Relaxed structures from a DFT study of interstitial P in YOF (R-3m)

They can include metastable forms and reference structures, such as a clean host or a free molecule. Learned potentials proposed many of the starting structures, and made any amorphous part.

A periodic cell (22 F, 22 O, 1 P and 22 Y atoms, charge +5), relaxed in r2SCAN with forces of up to 0.28 eV/Å left:
67
Lattice="7.5924 -6.5752 0 -7.5924 -2.1917 6.2998 -1.8981 -7.6711 -6.2998" pbc="T T T"
F 0.002 -8.96 -5.7
Y -1.891 -9.858 -4.558
Y 1.867 -9.92 -4.598
Y 3.792 -13.24 -4.534
O 1.913 -7.737 -4.066
O -0.053 -11.052 -4.027
O 3.741 -11.023 -4.048
O -1.853 -7.73 -4.044
O 1.846 -9.895 -2.365
O -0.026 -13.285 -2.297
O -5.642 -9.914 -2.308
O -1.918 -9.917 -2.332
O 5.613 -9.863 -2.275
O -3.813 -6.649 -2.305
O 0.038 -6.574 -2.329
Y 3.682 -10.999 -1.864
Y 0.03 -4.37 -1.919
Y -0.006 -10.989 -1.811
Y -1.89 -7.721 -1.809
Y 1.857 -7.727 -1.774
Y -3.747 -10.936 -1.729
Y -5.612 -7.724 -1.733
Y 5.524 -7.73 -1.699
Y -1.54 -14.177 -1.149
F -1.916 -5.482 -1.06
F 1.807 -12.117 -0.756
F 0.017 -8.835 -0.793
F -3.801 -8.842 -0.699
F -1.834 -12.069 -0.598
F -7.471 -8.916 -0.598
F 3.674 -8.766 -0.649
F 1.814 -5.481 -0.627
F -0.106 -4.032 0.342
F -1.833 -7.683 0.492
F -0.019 -10.955 0.622
F -3.999 -4.44 0.645
F -3.795 -11.012 0.662
F 5.711 -7.865 0.669
F 3.737 -4.447 0.746
F 1.717 -7.629 0.791
F -1.885 -14.31 0.933
F -5.394 -7.507 0.878
Y -1.953 -5.043 1.009
Y -0.078 -8.909 1.462
Y -5.879 -5.4 1.617
Y -3.776 -8.921 1.667
Y 3.712 -8.735 1.749
Y 1.946 -5.497 1.744
Y -1.988 -12.069 1.792
Y -7.537 -8.848 1.792
O -0.376 -6.154 2.116
O -7.618 -6.561 2.193
O -1.885 -9.902 2.288
O 3.774 -6.622 2.295
O -1.968 -3.383 2.297
O 1.723 -9.807 2.396
O -2.825 -6.737 2.514
P -1.419 -6.689 3.113
O -0.73 -7.964 3.613
O -5.497 -5.638 3.82
O -3.886 -8.767 3.957
O -1.593 -5.705 4.27
Y -5.436 -3.493 4.582
Y -3.895 -6.763 4.817
F -7.543 -3.939 5.038
F -3.653 -4.538 5.523
F -1.968 -7.81 5.772

A periodic cell (22 F, 22 O, 1 P and 22 Y atoms, charge -2, atomic moments summing to 0.7 μB), relaxed in r2SCAN with forces of up to 0.15 eV/Å left:
67
Lattice="7.5924 -6.5752 0 -7.5924 -2.1917 6.2998 -1.8981 -7.6711 -6.2998" pbc="T T T"
Y 3.791 -13.13 -4.573
Y 1.939 -9.925 -4.469
Y -1.815 -9.796 -4.426
Y -0.045 -6.536 -4.41
O 0.019 -11.049 -3.959
O 3.894 -10.983 -4.021
O -2.019 -7.572 -3.917
F -0.018 -8.727 -2.951
O 0.004 -13.057 -2.337
O 5.702 -9.808 -2.329
O -3.807 -6.549 -2.258
O -2.011 -9.913 -2.177
O 2.039 -9.914 -2.209
O 0.022 -6.386 -2.186
Y 0.018 -10.882 -1.767
Y -5.706 -7.657 -1.767
Y 1.856 -7.681 -1.788
Y 5.683 -7.619 -1.773
Y -3.853 -10.996 -1.744
Y 3.881 -10.969 -1.738
Y -1.854 -7.675 -1.743
Y 0.062 -4.235 -1.731
F -0.019 -15.185 -1.081
F -0.059 -2.12 -0.825
F -1.961 -12.119 -0.694
F 1.888 -12.067 -0.684
F -3.869 -8.728 -0.688
F 3.858 -8.726 -0.705
F -1.865 -5.429 -0.698
F 1.949 -5.308 -0.731
F -5.228 -12.363 -0.592
F 0.025 -8.722 -0.588
P -7.45 -10.903 0.426
F -0.066 -10.967 0.61
F -1.918 -7.633 0.633
F 1.969 -7.546 0.566
F -3.76 -4.374 0.628
F -1.801 -14.272 0.667
F -3.738 -10.894 0.71
F -5.795 -7.67 0.665
F 5.728 -7.61 0.655
F 0.024 -4.289 0.658
F 3.804 -4.447 0.776
Y -0.058 -8.705 1.646
Y 3.858 -8.725 1.636
Y -5.691 -5.469 1.637
Y -1.888 -12.025 1.696
Y -3.811 -8.748 1.695
Y 1.925 -5.456 1.698
Y -1.872 -5.424 1.659
O 1.877 -9.79 2
O -1.904 -9.826 2.248
O -3.804 -6.552 2.21
O 0.03 -6.539 2.189
O -1.893 -3.262 2.235
O -5.605 -9.799 2.299
O 3.809 -6.59 2.296
O -7.572 -6.473 2.3
O -1.862 -5.488 3.842
O -0.086 -8.688 3.872
O -5.619 -5.361 3.896
O -3.783 -2.23 3.897
O -3.795 -8.73 3.998
Y -5.774 -3.148 4.223
Y -3.773 -6.536 4.497
Y 0.013 -6.508 4.492
F -1.883 -7.589 5.589

A periodic cell (22 F, 22 O, 1 P and 22 Y atoms, atomic moments summing to 0.8 μB), relaxed in r2SCAN with forces of up to 0.20 eV/Å left:
67
Lattice="7.5924 -6.5752 0 -7.5924 -2.1917 6.2998 -1.8981 -7.6711 -6.2998" pbc="T T T"
F -0.07 -8.735 -5.651
F 1.972 -12.007 -5.531
Y 1.696 -9.808 -4.663
Y -1.958 -9.85 -4.589
Y 3.79 -13.151 -4.539
O -0.094 -10.968 -4.074
O 1.753 -7.608 -4.057
O -1.92 -7.655 -3.999
O 3.799 -10.767 -3.893
P 3.834 -9.171 -3.257
O 0.002 -13.154 -2.302
O -1.938 -9.854 -2.313
O 1.683 -9.94 -2.281
O 5.869 -9.913 -2.299
O -0.002 -6.573 -2.262
O -3.804 -6.533 -2.318
O -5.711 -9.85 -2.246
Y -3.818 -10.953 -1.78
Y -0.085 -10.981 -1.759
Y 1.884 -7.738 -1.756
Y 5.745 -7.691 -1.757
Y -5.696 -7.657 -1.711
Y -1.902 -7.661 -1.726
Y 0.059 -4.414 -1.717
Y 3.773 -11.004 -1.516
F -5.766 -12.097 -0.697
F -1.888 -12.067 -0.685
F 1.915 -12.086 -0.659
F -3.778 -8.689 -0.73
F -0.042 -8.747 -0.665
F -1.926 -5.474 -0.667
F 1.981 -5.472 -0.666
F 0.01 -2.192 -0.669
F -7.623 -8.705 -0.646
F 3.814 -8.822 -0.459
F -3.851 -10.9 0.432
F 0.091 -10.961 0.629
F -1.987 -14.183 0.741
F -5.649 -7.677 0.67
F -1.899 -7.626 0.672
F 1.905 -7.633 0.669
F 5.714 -7.601 0.695
F -0.014 -4.427 0.652
F -3.796 -4.459 0.767
Y -1.686 -11.974 1.63
Y -3.775 -8.85 1.698
Y -7.636 -8.73 1.73
Y 0.081 -8.71 1.708
Y -1.887 -5.512 1.746
Y 1.9 -5.478 1.729
Y 3.788 -8.742 1.776
Y -5.638 -5.517 1.757
O -1.706 -9.758 2.217
O -1.921 -3.285 2.245
O 1.922 -9.867 2.296
O -7.525 -6.579 2.257
O -3.771 -6.633 2.318
O 0.018 -6.555 2.31
O 3.805 -6.567 2.306
O -3.779 -8.815 3.999
O 0.034 -8.747 4.034
O -5.672 -5.491 4.004
O -1.896 -5.472 4.007
Y -3.775 -6.614 4.551
Y 0 -6.577 4.568
Y -5.702 -3.294 4.553
F -1.904 -7.666 5.601

A periodic cell (44 F, 44 O, 1 P and 44 Y atoms, charge +5), relaxed in r2SCAN:
133
Lattice="-1.8981 -1.0959 12.5995 -11.3886 2.1917 -6.2998 3.7962 -10.9587 -6.2998" pbc="T T T"
O -7.613 -8.767 -10.355
O -5.696 -7.664 -8.572
O -7.593 -4.327 -8.646
Y -7.611 -8.794 -8.116
Y -5.639 -5.429 -8.147
Y -3.804 -8.755 -8.029
F -7.616 -6.488 -7.284
F -1.968 -9.827 -6.95
F -3.764 -6.573 -6.992
F -9.468 -3.384 -6.951
F -7.515 -8.76 -5.817
F -5.636 -5.419 -5.756
F -7.592 -2.009 -5.71
F -0.041 -8.762 -5.625
F -1.88 -5.479 -5.636
F -9.479 1.023 -5.626
F -3.965 -8.693 -5.503
Y -7.612 -6.15 -5.211
Y 1.856 -9.865 -4.568
Y -1.921 -9.84 -4.565
Y 0.014 -6.556 -4.639
Y -3.712 -6.494 -4.63
Y -9.558 -3.193 -4.604
Y -5.65 -3.198 -4.593
Y -7.599 0.025 -4.538
O -6.038 -7.372 -4.17
O 1.884 -7.644 -4.069
O -7.612 -4.35 -4.102
O -1.914 -7.635 -4.05
O -3.788 -4.371 -4.029
O -9.512 -1.094 -4.019
O -5.678 -1.09 -3.974
O -8.505 -7.877 -3.771
P -7.1 -7.841 -3.166
O -6.432 -9.097 -2.6
O -0.014 -6.554 -2.357
O -1.865 -9.844 -2.323
O 1.89 -9.846 -2.325
O -3.826 -6.603 -2.302
O -9.469 -3.297 -2.334
O -5.706 -3.294 -2.32
O -1.902 -3.272 -2.311
O -11.392 0.004 -2.316
O -7.593 0 -2.311
O -3.804 0.022 -2.26
O -7.276 -6.748 -2.092
Y 1.855 -7.628 -1.885
Y 0.056 -10.943 -1.773
Y -1.831 -7.655 -1.801
Y -0.018 -4.389 -1.753
Y -3.771 -4.313 -1.75
Y -9.503 -1.101 -1.785
Y -7.588 -4.252 -1.721
Y -5.716 -1.071 -1.712
Y -1.94 -1.107 -1.734
Y -9.619 -7.745 -1.487
Y -5.352 -7.49 -1.151
F -9.363 -5.544 -0.801
F -9.447 1.04 -0.751
F -3.877 -8.965 -0.691
F -0.065 -8.752 -0.731
F -1.917 -5.495 -0.728
F -7.586 -2.194 -0.718
F -3.845 -2.181 -0.695
F -0.043 -2.156 -0.72
F -5.66 -5.407 -0.59
F -7.626 -8.771 -0.497
F -2.023 -7.69 0.62
F -0.011 -4.348 0.631
F -9.453 -1.123 0.636
F 1.747 -7.829 0.675
F -9.539 -7.634 0.734
F -3.785 -4.356 0.677
F -7.597 -4.334 0.664
F -1.93 -1.078 0.657
F -5.787 -1.035 0.733
F -5.641 -7.649 0.928
F 0.399 -10.694 0.976
Y -9.516 0.923 1.478
Y -0.223 -8.642 1.644
Y -9.467 -5.435 1.716
Y -1.935 -5.414 1.719
Y -11.378 -2.244 1.725
Y -3.8 -2.164 1.733
Y -0.026 -2.183 1.709
Y -7.618 -8.787 1.792
Y -5.664 -5.39 1.809
Y -7.579 -2.183 1.772
Y -3.802 -8.793 1.851
O -0.037 -6.527 2.243
O -5.701 -9.863 2.317
O -1.926 -9.864 2.295
O -3.77 -6.558 2.307
O -7.573 -6.541 2.251
O -1.909 -3.263 2.28
O -9.465 -3.24 2.299
O -5.693 -3.248 2.309
O -11.342 -0.048 2.292
O -3.825 0.021 2.282
O -7.753 0.071 2.435
O 0.134 -8.846 3.867
O -3.778 -8.77 4.044
O -1.865 -5.468 4.003
O -5.644 -5.449 4.022
O -3.786 -2.173 4.003
O -11.408 -2.206 4.055
O -7.515 -2.196 4.071
Y 0.022 -6.558 4.522
Y -1.886 -3.284 4.548
Y -1.903 -9.865 4.58
Y -3.747 -6.558 4.561
Y -9.48 -3.282 4.55
Y -5.628 -3.294 4.6
Y -11.537 -0.048 4.608
Y -7.358 -0.116 4.658
F -9.472 -0.613 5.285
F -0.034 -10.93 5.647
F -1.802 -7.693 5.556
F -7.607 -4.378 5.604
F -3.761 -4.373 5.63
F 0.031 -4.386 5.596
F -1.928 -1.099 5.619
F -5.511 -0.981 5.732
F 0.079 -6.58 6.924
F -5.698 -3.254 6.979
F -1.857 -3.288 6.987
F -7.585 -0.083 7.017
Y -3.771 -4.376 8.009
Y -1.869 -1.237 7.984
Y -5.701 -1.106 8.092
O -1.884 -5.479 8.559
O -3.784 -2.191 8.562
O -1.961 -1.048 10.293

A periodic cell (44 F, 44 O and 44 Y atoms), relaxed in r2SCAN:
132
Lattice="-1.8981 -1.0959 12.5995 -11.3886 2.1917 -6.2998 3.7962 -10.9587 -6.2998" pbc="T T T"
O -7.601 -8.751 -10.321
O -5.701 -7.655 -8.604
O -7.599 -4.368 -8.603
Y -7.598 -8.75 -8.047
Y -3.802 -8.75 -8.047
Y -5.7 -5.463 -8.047
F -1.908 -9.853 -6.995
F -7.598 -6.559 -6.997
F -3.804 -6.559 -6.999
F -9.496 -3.269 -6.995
F -7.599 -8.751 -5.628
F -3.802 -8.746 -5.627
F -0.011 -8.748 -5.629
F -9.498 -5.463 -5.628
F -5.699 -5.461 -5.628
F -1.909 -5.461 -5.629
F -7.596 -2.173 -5.624
F -9.494 1.114 -5.623
Y -5.702 -9.845 -4.578
Y -1.906 -9.844 -4.578
Y 1.891 -9.846 -4.577
Y -7.599 -6.558 -4.578
Y -3.804 -6.556 -4.578
Y -0.007 -6.557 -4.577
Y -9.498 -3.271 -4.577
Y -5.702 -3.271 -4.577
Y -7.599 0.017 -4.577
O -5.701 -7.653 -4.023
O -1.905 -7.651 -4.02
O 1.89 -7.654 -4.021
O -7.6 -4.366 -4.023
O -3.803 -4.367 -4.019
O -9.497 -1.08 -4.022
O -5.701 -1.08 -4.021
O -5.699 -9.844 -2.303
O -1.905 -9.847 -2.303
O 1.893 -9.846 -2.302
O -7.596 -6.557 -2.304
O -3.804 -6.558 -2.304
O -0.008 -6.557 -2.301
O -9.495 -3.271 -2.303
O -5.701 -3.272 -2.306
O -1.906 -3.27 -2.301
O -11.394 0.017 -2.304
O -7.6 0.016 -2.304
O -3.804 0.018 -2.303
Y -9.496 -7.653 -1.748
Y -5.701 -7.654 -1.747
Y -1.905 -7.655 -1.747
Y 1.891 -7.655 -1.747
Y -7.598 -4.365 -1.748
Y -3.803 -4.367 -1.747
Y -0.008 -4.365 -1.747
Y -9.497 -1.079 -1.747
Y -5.701 -1.078 -1.748
Y -1.904 -1.078 -1.746
F -7.602 -8.751 -0.7
F -3.801 -8.751 -0.697
F -0.01 -8.752 -0.7
F -9.498 -5.461 -0.699
F -5.699 -5.461 -0.697
F -1.908 -5.463 -0.7
F -7.598 -2.174 -0.698
F -3.806 -2.174 -0.698
F -0.003 -2.173 -0.696
F -9.496 1.113 -0.696
F -0.002 -10.943 0.672
F -9.497 -7.652 0.675
F -5.702 -7.654 0.671
F -1.905 -7.65 0.673
F -7.599 -4.367 0.672
F -3.801 -4.365 0.675
F -0.01 -4.367 0.672
F -9.501 -1.08 0.673
F -5.708 -1.079 0.675
F -1.906 -1.08 0.673
Y -7.6 -8.75 1.723
Y -3.803 -8.751 1.723
Y -0.007 -8.749 1.72
Y -9.497 -5.462 1.723
Y -5.7 -5.463 1.723
Y -1.905 -5.462 1.722
Y -11.396 -2.175 1.723
Y -7.596 -2.173 1.721
Y -3.805 -2.174 1.722
Y -0.007 -2.174 1.722
O -5.701 -9.844 2.279
O -1.906 -9.847 2.275
O 1.893 -9.844 2.278
O -7.597 -6.557 2.28
O -3.804 -6.559 2.278
O -0.007 -6.557 2.279
O -9.495 -3.27 2.28
O -5.701 -3.273 2.279
O -1.906 -3.269 2.279
O -11.394 0.017 2.28
O -7.601 0.018 2.278
O -3.804 0.018 2.278
O -3.801 -8.752 4
O -0.008 -8.749 3.994
O -5.698 -5.463 3.997
O -1.906 -5.462 3.994
O -11.397 -2.175 3.996
O -7.597 -2.174 3.996
O -3.804 -2.176 3.995
Y -1.904 -9.846 4.552
Y -3.802 -6.559 4.553
Y -0.007 -6.557 4.552
Y -9.497 -3.271 4.553
Y -5.701 -3.272 4.553
Y -1.904 -3.27 4.552
Y -11.395 0.018 4.552
Y -7.599 0.017 4.553
Y -3.802 0.017 4.552
F -0.005 -10.938 5.602
F -1.902 -7.65 5.604
F -7.601 -4.368 5.598
F -3.8 -4.366 5.604
F -0.008 -4.367 5.601
F -9.5 -1.08 5.599
F -5.698 -1.079 5.604
F -1.903 -1.08 5.598
F -0.006 -6.555 6.976
F -5.705 -3.276 6.972
F -1.904 -3.269 6.974
F -7.602 0.016 6.971
Y -3.804 -4.366 8.023
Y -5.702 -1.079 8.021
Y -1.904 -1.078 8.022
O -1.909 -5.462 8.578
O -3.804 -2.175 8.577
O -1.906 -1.08 10.294

A periodic cell (22 F, 22 O, 1 P and 22 Y atoms, charge +5), relaxed in HSE06 with forces of up to 0.12 eV/Å left:
67
Lattice="7.5924 -6.5752 0 -7.5924 -2.1917 6.2998 -1.8981 -7.6711 -6.2998" pbc="T T T"
F 0.001 -8.965 -5.704
Y -1.891 -9.855 -4.551
Y 1.863 -9.918 -4.594
Y 3.798 -13.237 -4.537
O 1.904 -7.741 -4.059
O -0.048 -11.054 -4.024
O 3.738 -11.022 -4.047
O -1.851 -7.728 -4.034
O 1.848 -9.899 -2.372
O -0.022 -13.279 -2.298
O -5.646 -9.91 -2.312
O -1.914 -9.914 -2.333
O 5.606 -9.869 -2.28
O -3.81 -6.647 -2.317
O 0.035 -6.577 -2.328
Y 3.681 -11.004 -1.871
Y 0.025 -4.379 -1.917
Y -0.002 -10.989 -1.817
Y -1.891 -7.722 -1.805
Y 1.857 -7.732 -1.784
Y -3.748 -10.924 -1.74
Y -5.612 -7.719 -1.748
Y 5.525 -7.736 -1.707
Y -1.539 -14.165 -1.154
F -1.921 -5.478 -1.032
F 1.809 -12.12 -0.758
F 0.025 -8.843 -0.787
F -3.809 -8.844 -0.705
F 3.677 -8.768 -0.655
F -1.826 -12.069 -0.595
F -7.487 -8.907 -0.603
F 1.824 -5.481 -0.624
F -0.124 -4.024 0.337
F -1.826 -7.693 0.485
F -0.009 -10.953 0.634
F -3.8 -11.007 0.668
F 5.71 -7.865 0.672
F -3.994 -4.453 0.659
F 3.731 -4.448 0.735
F 1.71 -7.626 0.807
F -1.878 -14.301 0.91
F -5.389 -7.503 0.9
Y -1.954 -5.033 1.02
Y -0.079 -8.918 1.465
Y -5.887 -5.406 1.631
Y -3.782 -8.928 1.675
Y -1.993 -12.069 1.802
Y -7.543 -8.846 1.799
Y 3.71 -8.735 1.757
Y 1.956 -5.498 1.755
O -0.38 -6.138 2.098
O -7.627 -6.56 2.207
O -1.891 -9.91 2.287
O 3.782 -6.619 2.295
O -1.967 -3.371 2.295
O 1.724 -9.817 2.395
O -2.817 -6.737 2.511
P -1.409 -6.679 3.109
O -0.724 -7.956 3.612
O -5.503 -5.647 3.828
O -3.887 -8.777 3.959
O -1.575 -5.701 4.276
Y -5.435 -3.506 4.57
Y -3.901 -6.775 4.812
F -7.541 -3.927 5.016
F -3.658 -4.543 5.504
F -1.962 -7.81 5.777

A periodic cell (22 F, 22 O, 1 P and 22 Y atoms, charge +4, net moment 1 μB), relaxed in HSE06 with forces of up to 0.12 eV/Å left:
67
Lattice="7.5924 -6.5752 0 -7.5924 -2.1917 6.2998 -1.8981 -7.6711 -6.2998" pbc="T T T"
F 0.021 -8.814 -5.679
Y 1.87 -9.864 -4.599
Y -1.869 -9.832 -4.605
Y 3.83 -13.199 -4.55
O 3.762 -10.982 -4.076
O -0.024 -10.985 -4.031
O -1.849 -7.703 -4.045
O 1.935 -7.702 -4.035
O -0.057 -13.245 -2.364
O 1.858 -9.875 -2.369
O -1.935 -9.886 -2.35
O 5.641 -9.815 -2.333
O -3.787 -6.599 -2.319
O 0.037 -6.572 -2.327
Y 3.717 -10.947 -1.884
Y 0 -4.351 -1.897
Y -0.031 -10.962 -1.804
Y -3.804 -10.903 -1.764
Y -5.63 -7.676 -1.783
Y -1.874 -7.708 -1.808
Y 1.886 -7.703 -1.784
Y 5.689 -7.643 -1.739
Y -1.602 -14.312 -1.338
F -1.894 -5.426 -0.995
F 1.792 -12.103 -0.775
F -3.862 -8.841 -0.753
F 0.047 -2.176 -0.849
F -1.927 -12.105 -0.723
F 0.052 -8.814 -0.744
F 3.705 -8.701 -0.684
F 1.845 -5.529 -0.65
F -7.385 -8.741 -0.561
F -1.911 -7.728 0.474
F -3.79 -10.969 0.648
F -0.052 -10.963 0.647
F -3.916 -4.441 0.56
F 0.041 -4.36 0.568
F 5.706 -7.809 0.697
F 3.728 -4.403 0.736
F -1.847 -14.275 0.799
F 1.718 -7.574 0.861
F -5.417 -7.521 0.869
Y -1.924 -5.088 1.079
Y -3.783 -8.901 1.647
Y -0.015 -8.881 1.614
Y -5.845 -5.426 1.61
Y -1.96 -12.053 1.736
Y 3.74 -8.711 1.714
Y 1.961 -5.45 1.749
Y -7.539 -8.807 1.782
O 1.846 -9.889 2.244
O -7.619 -6.55 2.22
O -1.882 -9.852 2.283
O 3.805 -6.568 2.271
O -0.546 -6.523 2.261
O -1.939 -3.367 2.269
O -3.132 -6.571 2.354
P -1.803 -6.874 3.109
O -3.812 -8.676 3.948
O -5.605 -5.572 3.855
O -3.809 -2.209 3.942
O 0.054 -8.603 3.964
O -1.809 -5.835 4.251
Y -5.655 -3.331 4.492
Y -4.016 -6.666 4.845
F -3.745 -4.454 5.511
F -1.909 -7.796 5.771

A periodic cell (22 F, 22 O, 1 P and 22 Y atoms, charge +3), relaxed in HSE06:
67
Lattice="7.5924 -6.5752 0 -7.5924 -2.1917 6.2998 -1.8981 -7.6711 -6.2998" pbc="T T T"
F 0.014 -8.804 -5.675
Y 1.874 -9.871 -4.599
Y -1.869 -9.816 -4.611
Y 3.823 -13.197 -4.546
O 3.769 -10.987 -4.075
O -0.025 -10.98 -4.027
O -1.855 -7.695 -4.034
O 1.919 -7.715 -4.046
O -0.069 -13.248 -2.365
O 1.865 -9.89 -2.363
O -1.929 -9.893 -2.345
O 5.648 -9.822 -2.323
O -3.787 -6.598 -2.315
O 0.024 -6.575 -2.324
Y 3.735 -10.942 -1.872
Y -0.002 -4.352 -1.882
Y -0.03 -10.972 -1.791
Y -3.802 -10.935 -1.776
Y -5.641 -7.685 -1.779
Y -1.88 -7.716 -1.79
Y 1.874 -7.714 -1.782
Y 5.706 -7.589 -1.779
Y -1.659 -14.338 -1.406
F -1.889 -5.444 -0.945
F -5.651 -12.131 -0.754
F 1.799 -12.117 -0.768
F -3.863 -8.844 -0.756
F 0.04 -2.195 -0.824
F -1.908 -12.107 -0.71
F 0.047 -8.824 -0.735
F 3.707 -8.701 -0.678
F -7.396 -8.71 -0.563
F 1.843 -5.521 -0.649
F -1.913 -7.788 0.496
F -3.904 -4.413 0.538
F -3.788 -10.971 0.649
F 0.047 -4.334 0.57
F -0.024 -10.966 0.661
F 5.708 -7.742 0.674
F 3.721 -4.413 0.728
F -1.852 -14.288 0.762
F 1.717 -7.581 0.859
F -5.432 -7.547 0.864
Y -1.918 -5.067 1.14
Y -5.803 -5.437 1.624
Y -1.943 -12.068 1.728
Y -3.77 -8.89 1.675
Y -0.021 -8.869 1.674
Y 3.736 -8.7 1.705
Y 1.925 -5.449 1.747
Y -7.542 -8.802 1.773
O 1.879 -9.903 2.229
O -7.607 -6.558 2.225
O -0.528 -6.48 2.247
O -1.932 -3.287 2.242
O -1.88 -9.911 2.278
O 3.792 -6.561 2.275
O -3.192 -6.505 2.31
P -1.84 -6.92 3.093
O -5.606 -5.586 3.867
O -3.801 -2.213 3.944
O -3.888 -8.728 3.962
O 0.173 -8.698 4
O -1.837 -5.714 4.148
Y -5.639 -3.35 4.499
Y -3.982 -6.679 4.816
F -1.908 -7.738 5.752

A periodic cell (22 F, 22 O, 1 P and 22 Y atoms, charge +2, net moment 1 μB), relaxed in HSE06 with forces of up to 0.19 eV/Å left:
67
Lattice="7.5924 -6.5752 0 -7.5924 -2.1917 6.2998 -1.8981 -7.6711 -6.2998" pbc="T T T"
F -0.099 -8.751 -5.658
F 1.987 -12.001 -5.519
Y 1.689 -9.829 -4.674
Y -1.976 -9.849 -4.582
Y 3.793 -13.181 -4.528
O -0.079 -10.94 -4.081
O 1.847 -7.714 -4.024
O -1.913 -7.633 -3.997
O 3.829 -10.774 -3.909
P 4.132 -9.383 -3.144
O 5.513 -9.786 -2.409
O 0.024 -13.132 -2.336
O 1.823 -9.983 -2.3
O -5.728 -9.868 -2.277
O -1.936 -9.834 -2.334
O -3.836 -6.557 -2.286
O 0.033 -6.563 -2.283
Y -3.829 -10.93 -1.771
Y -0.055 -10.943 -1.835
Y 1.926 -7.73 -1.753
Y -5.731 -7.714 -1.729
Y -1.888 -7.674 -1.736
Y 0.06 -4.431 -1.702
Y 3.591 -11.181 -1.373
F -1.838 -12.03 -0.791
F -0.115 -2.23 -0.788
F -5.746 -12.056 -0.682
F -3.801 -8.734 -0.691
F -0.009 -8.747 -0.725
F 1.936 -5.458 -0.682
F -1.933 -5.387 -0.737
F 1.83 -12.177 -0.592
F -7.608 -8.706 -0.65
F 3.779 -8.878 -0.541
F -3.749 -10.984 0.55
F 0.11 -10.908 0.587
F -1.945 -14.146 0.719
F -1.893 -7.61 0.66
F 1.902 -7.645 0.669
F 5.705 -7.596 0.672
F -0.024 -4.392 0.654
F -5.682 -7.707 0.77
F -3.829 -4.489 0.809
Y -1.608 -11.959 1.396
Y -3.77 -8.81 1.745
Y 0.059 -8.704 1.707
Y 1.908 -5.484 1.721
Y 3.771 -8.754 1.76
Y -7.601 -8.747 1.755
Y -5.651 -5.523 1.834
Y -1.877 -5.491 1.778
O 1.892 -9.874 2.305
O -1.752 -9.816 2.252
O -3.771 -6.628 2.343
O 3.812 -6.586 2.301
O -7.603 -6.526 2.321
O 0.022 -6.546 2.294
O -1.934 -3.271 2.265
O -3.759 -8.778 4.039
O 0.04 -8.697 4.016
O -5.691 -5.497 4.041
O -1.888 -5.453 4.01
Y 0.033 -6.534 4.53
Y -5.705 -3.283 4.542
Y -1.802 -9.665 4.61
Y -3.772 -6.574 4.57
F -1.87 -7.615 5.626

A periodic cell (22 F, 22 O, 1 P and 22 Y atoms, charge +1), relaxed in HSE06 with forces of up to 0.12 eV/Å left:
67
Lattice="7.5924 -6.5752 0 -7.5924 -2.1917 6.2998 -1.8981 -7.6711 -6.2998" pbc="T T T"
F -0.084 -8.758 -5.646
F 1.976 -12.015 -5.523
Y 1.701 -9.852 -4.637
Y -1.974 -9.846 -4.585
Y 3.799 -13.154 -4.504
O -0.099 -10.963 -4.089
O 1.858 -7.721 -4.027
O -1.905 -7.632 -3.994
O 3.799 -10.837 -3.87
P 4.139 -9.365 -3.137
O 5.612 -9.777 -2.442
O 0.015 -13.145 -2.329
O 1.707 -9.969 -2.302
O -5.721 -9.866 -2.264
O -1.946 -9.837 -2.336
O -3.83 -6.579 -2.273
O 0.043 -6.572 -2.285
Y -0.091 -10.963 -1.813
Y -3.83 -10.937 -1.773
Y 1.947 -7.775 -1.764
Y -5.719 -7.703 -1.717
Y -1.888 -7.664 -1.732
Y 0.036 -4.424 -1.735
Y 3.593 -11.114 -1.438
F -1.866 -12.045 -0.77
F -1.933 -5.387 -0.761
F -0.087 -2.217 -0.768
F -5.762 -12.08 -0.683
F -3.787 -8.742 -0.69
F -0.028 -8.737 -0.692
F 1.933 -5.439 -0.683
F 1.827 -12.152 -0.613
F -7.598 -8.71 -0.641
F 3.793 -8.863 -0.476
F -3.781 -10.983 0.498
F 0.088 -10.913 0.605
F -1.899 -7.573 0.642
F -0.043 -4.397 0.643
F -1.94 -14.161 0.719
F -5.666 -7.712 0.747
F 1.912 -7.627 0.664
F 5.721 -7.581 0.678
F -3.826 -4.498 0.789
Y -1.664 -11.94 1.46
Y 0.083 -8.69 1.703
Y 1.903 -5.483 1.718
Y -3.745 -8.854 1.75
Y -7.589 -8.75 1.754
Y 3.78 -8.746 1.769
Y -5.652 -5.529 1.806
Y -1.892 -5.496 1.762
O 1.908 -9.871 2.303
O -1.711 -9.715 2.251
O -7.58 -6.555 2.297
O -3.777 -6.64 2.341
O 3.811 -6.579 2.31
O 0.017 -6.538 2.297
O -1.935 -3.271 2.259
O -3.754 -8.788 4.044
O 0.067 -8.695 4.035
O -5.699 -5.493 4.02
O -1.898 -5.457 3.999
Y 0.027 -6.536 4.542
Y -5.696 -3.291 4.547
Y -1.789 -9.678 4.592
Y -3.786 -6.585 4.56
F -1.873 -7.614 5.615
